DFT results

| crystal | symmetry | case | functional | remark | result | measured |
|---|---|---|---|---|---|---|
| neodymium lutetium scandium oxide NdLuSc₂O₆ | Ibca | - | hybrid DFT (HSE06) | - | lattice thermal conductivity in its best direction at 300 K by the Boltzmann equation in HSE06 3.26 W/(m K) | - |
| P₂S₃ | P2/c | temperature: 300 | HSE06+D3 | - | lattice thermal conductivity in its best direction at 300 K by the Boltzmann equation in HSE06 8.06 W/(m K); mean lattice thermal conductivity with one isotope of each element at 300 K by the Boltzmann equation in HSE06 4.31 W/(m K); share of the heat-carrying phonons' scattering that is by four-phonon collisions at 300 K by the Boltzmann equation in HSE06 7.0 %; free path beyond which half of the heat is carried at 300 K by the Boltzmann equation in HSE06 16.1 nm; lattice thermal conductivity along a at 300 K by the Boltzmann equation in HSE06 8.06 W/(m K); lattice thermal conductivity along b at 300 K by the Boltzmann equation in HSE06 3.93 W/(m K) | - |
| Be3Se2S | Cmc21 | temperature: 300 | hybrid DFT (HSE06) | - | lattice thermal conductivity in its best direction at 300 K by the Boltzmann equation in HSE06 50.61 W/(m K); mean lattice thermal conductivity with one isotope of each element at 300 K by the Boltzmann equation in HSE06 62.70 W/(m K); share of the heat-carrying phonons' scattering that is by four-phonon collisions at 300 K by the Boltzmann equation in HSE06 3.8 %; free path beyond which half of the heat is carried at 300 K by the Boltzmann equation in HSE06 277.6 nm; lattice thermal conductivity along a at 300 K by the Boltzmann equation in HSE06 46.34 W/(m K); lattice thermal conductivity along b at 300 K by the Boltzmann equation in HSE06 48.42 W/(m K) | - |
| copper beryllium oxide CuBeO₂ | P4₂/mmc | temperature: 300 | hybrid DFT (HSE06) | without scattering by spins | lattice thermal conductivity in its best direction at 300 K by the Boltzmann equation in HSE06 84.75 W/(m K); mean lattice thermal conductivity with one isotope of each element at 300 K by the Boltzmann equation in HSE06 74.51 W/(m K); lattice thermal conductivity along a at 300 K by the Boltzmann equation in HSE06 84.75 W/(m K); lattice thermal conductivity along b at 300 K by the Boltzmann equation in HSE06 84.75 W/(m K); lattice thermal conductivity along c at 300 K by the Boltzmann equation in HSE06 43.13 W/(m K) | - |
| tantalum vanadium oxide Ta₂V₄O₉ | P-3c1 | temperature: 300 | hybrid DFT (HSE06) | without scattering by spins | lattice thermal conductivity in its best direction at 300 K by the Boltzmann equation in HSE06 12.07 W/(m K); mean lattice thermal conductivity with one isotope of each element at 300 K by the Boltzmann equation in HSE06 11.43 W/(m K); lattice thermal conductivity along a at 300 K by the Boltzmann equation in HSE06 12.07 W/(m K); lattice thermal conductivity along b at 300 K by the Boltzmann equation in HSE06 12.07 W/(m K); lattice thermal conductivity along c at 300 K by the Boltzmann equation in HSE06 10.00 W/(m K) | - |
| zeta-V₂O₅ | - | temperature: 300 | hybrid DFT (HSE06) | - | lattice thermal conductivity in its best direction at 300 K by the Boltzmann equation in HSE06 6.53 W/(m K); mean lattice thermal conductivity with one isotope of each element at 300 K by the Boltzmann equation in HSE06 4.11 W/(m K); share of the heat-carrying phonons' scattering that is by four-phonon collisions at 300 K by the Boltzmann equation in HSE06 14.6 %; free path beyond which half of the heat is carried at 300 K by the Boltzmann equation in HSE06 24.4 nm; lattice thermal conductivity along a at 300 K by the Boltzmann equation in HSE06 2.56 W/(m K); lattice thermal conductivity along b at 300 K by the Boltzmann equation in HSE06 6.53 W/(m K) | V2O5 (Pmmn): thermal conductivity 4.4 W/(m K) (298 K) |
| Cs3KHf2O6 | P63/mcm | - | hybrid DFT (HSE06) | - | lattice thermal conductivity in its best direction at 300 K by the Boltzmann equation in HSE06 3.29 W/(m K) | - |
| indium aluminum nitride In₂AlN₃ | Cmc2₁ | - | hybrid DFT (HSE06) | - | lattice thermal conductivity in its best direction at 300 K by the Boltzmann equation in HSE06 56.37 W/(m K) | - |
| 2H-MoS₂ | P6₃/mmc | temperature: 300 | HSE06+D3 | - | lattice thermal conductivity in its best direction at 300 K by the Boltzmann equation in HSE06 112.40 W/(m K); mean lattice thermal conductivity with one isotope of each element at 300 K by the Boltzmann equation in HSE06 95.12 W/(m K); share of the heat-carrying phonons' scattering that is by four-phonon collisions at 300 K by the Boltzmann equation in HSE06 2.2 %; free path beyond which half of the heat is carried at 300 K by the Boltzmann equation in HSE06 161.0 nm; lattice thermal conductivity along a at 300 K by the Boltzmann equation in HSE06 112.40 W/(m K); lattice thermal conductivity along b at 300 K by the Boltzmann equation in HSE06 112.40 W/(m K) | thermal conductivity 80 W/(m K) (in the basal plane, 295 K, time-domain thermoreflectance) |
| CsCuO | I4/mmm | temperature: 300 | hybrid DFT (HSE06) | - | lattice thermal conductivity in its best direction at 300 K by the Boltzmann equation in HSE06 0.88 W/(m K); mean lattice thermal conductivity with one isotope of each element at 300 K by the Boltzmann equation in HSE06 0.84 W/(m K); share of the heat-carrying phonons' scattering that is by four-phonon collisions at 300 K by the Boltzmann equation in HSE06 17.0 %; free path beyond which half of the heat is carried at 300 K by the Boltzmann equation in HSE06 9.2 nm; lattice thermal conductivity along a at 300 K by the Boltzmann equation in HSE06 0.83 W/(m K); lattice thermal conductivity along b at 300 K by the Boltzmann equation in HSE06 0.83 W/(m K) | - |
| barium copper oxide BaCu₂O₄ | Cmmm | temperature: 300 | hybrid DFT (HSE06) | - | lattice thermal conductivity in its best direction at 300 K by the Boltzmann equation in HSE06 31.46 W/(m K); mean lattice thermal conductivity with one isotope of each element at 300 K by the Boltzmann equation in HSE06 13.64 W/(m K); share of the heat-carrying phonons' scattering that is by four-phonon collisions at 300 K by the Boltzmann equation in HSE06 9.6 %; free path beyond which half of the heat is carried at 300 K by the Boltzmann equation in HSE06 14.8 nm; lattice thermal conductivity along a at 300 K by the Boltzmann equation in HSE06 31.46 W/(m K); lattice thermal conductivity along b at 300 K by the Boltzmann equation in HSE06 3.76 W/(m K) | - |
| Ti₄TeO₁₁ | P-1 | temperature: 300 | hybrid DFT (HSE06) | - | lattice thermal conductivity in its best direction at 300 K by the Boltzmann equation in HSE06 5.40 W/(m K); mean lattice thermal conductivity with one isotope of each element at 300 K by the Boltzmann equation in HSE06 3.72 W/(m K); share of the heat-carrying phonons' scattering that is by four-phonon collisions at 300 K by the Boltzmann equation in HSE06 12.7 %; free path beyond which half of the heat is carried at 300 K by the Boltzmann equation in HSE06 13.8 nm; lattice thermal conductivity along a at 300 K by the Boltzmann equation in HSE06 3.09 W/(m K); lattice thermal conductivity along b at 300 K by the Boltzmann equation in HSE06 5.38 W/(m K) | - |